Formula, Symmetry, Case, experiment, Functional, Remark, Result
Fe5Eu3O12 garnet, -, -, -, r²SCAN+D4, -, formation enthalpy -2.35 eV atom⁻¹
Ba4Ag3Ge20, Pm-3n, -, volume = 23.59 Å³/atom (diffraction), MS2, -, volume per atom 23.2 Å³ per atom
hexagonal P4O10, R3c, -, volume = 14.59 Å³/atom (diffraction), BLYP, -, volume per atom 20.8 Å³ per atom
half-Heusler ZnLiP, -, using the r²SCAN-relaxed structure, -, r²SCAN0, -, calculated direct gap Eg^dir 3.54 eV
β-PdH, -, -, volume = 8.12 Å³/atom (diffraction), PBE0, -, volume per atom 8.6 Å³ per atom
Zn2CaP2, P-3m1, -, -, r²SCAN0, -, formation enthalpy -0.90 eV atom⁻¹
orpiment (As2S3), P21/c, -, "formation enthalpy = -85.8 kJ/mol, or -0.178 eV/atom (α, orpiment, 298.15 K)", SCAN, -, formation enthalpy -0.19 eV atom⁻¹
monoclinic Ni3Ta, -, -, Ni3Ta (Pmmn): volume = 12.22 Å³/atom (diffraction), r²SCANh, -, volume per atom 11.9 Å³ per atom
La3Se4, I-43d, -, a = 9.048 Å (diffraction), PBEsol, -, cell parameter a 8.948 Å
AlB2-type ErSi2, -, -, "a = 3.799, c = 4.09 Å (hexagonal, AlB2 type, Si-deficient, also given as ErSi1.7)", r²SCAN+D3, -, cell parameter a 4.034 Å; c 3.866 Å
CsTa3O12Se2, P-3m1, -, -, PBE, -, formation enthalpy -2.14 eV atom⁻¹
MnSiO3, P21/c, -, volume = 11.39 Å³/atom (diffraction), SCAN, -, volume per atom 11.5 Å³ per atom
CsYTe3O8, R-3, on the r2SCAN structure, -, "r²SCAN with independent particles and HSE06's gap, where absorption reaches 1 per μm", "by direct transitions alone, 0.06 eV above the indirect gap", calculated opt. band gap 4.73 eV
hexagonal Ti5Si3, -, -, "C33 = 268 GPa (hexagonal Ti5Si3, 298 K), C44 = 93 GPa (hexagonal Ti5Si3, 298 K), C66 = 89.3 GPa (single crystal, rectangular parallelepiped resonance)", r2SCAN, -, elastic stiffness coefficient c33 284 GPa; elastic stiffness coefficient c44 102 GPa; elastic stiffness coefficient c66 92.4 GPa
Al2Co3Si3O12 garnet, -, -, -, PBE+D3, D3 may have made this false, calculated bandgap 1.10 eV
Cr2CdSe4 spinel, -, -, "band gap = 1.3 eV (spinel, 298 K, approximate)", HSEsol, -, calculated direct gap Eg^dir 1.46 eV
Eu3S4, I-43d, -, -, r²SCAN+rVV10, -, formation enthalpy -2.25 eV atom⁻¹
LiF, Fm-3m, -, "zone-centre LO phonon = 660 cm⁻¹ (NaCl structure, 298 K, IR reflectivity analysis)", PBE0, -, highest zone-centre mode frequency (LO/TO splitting included) 651 1/cm; LO phonon frequency at Γ 651 1/cm
Heusler Ni2HfAl, Fm-3m, -, "formation enthalpy = -232.8 kJ/mol, or -0.6032 eV/atom (high-temperature direct synthesis calorimetry)", revPBE+D3, -, formation enthalpy -0.64 eV atom⁻¹
rock-salt EuTe, Fm-3m, -, "ordered moment = 6.94 μB (NaCl type, for Eu, extrapolated to 0 K)", r²SCAN+rVV10, -, spin magnetic moment μS on the europium atom 6.89 Bohr magnetons
rhombohedral perovskite AlPrO3, -, -, -, r²SCAN+D3, -, bulk elastic modulus 210 GPa
In2SrAs2, P63/mmc, -, -, r²SCANh, -, calculated bandgap 0.42 eV
dolerophanite (Cu2O5S), -, -, volume = 11.94 Å³/atom (diffraction), HSEsol, -, volume per atom 11.7 Å³ per atom
In2Eu3P4, Pnnm, -, "volume = 25.59 Å³/atom (90 K, diffraction)", vdW-DF2, -, volume per atom 27.8 Å³ per atom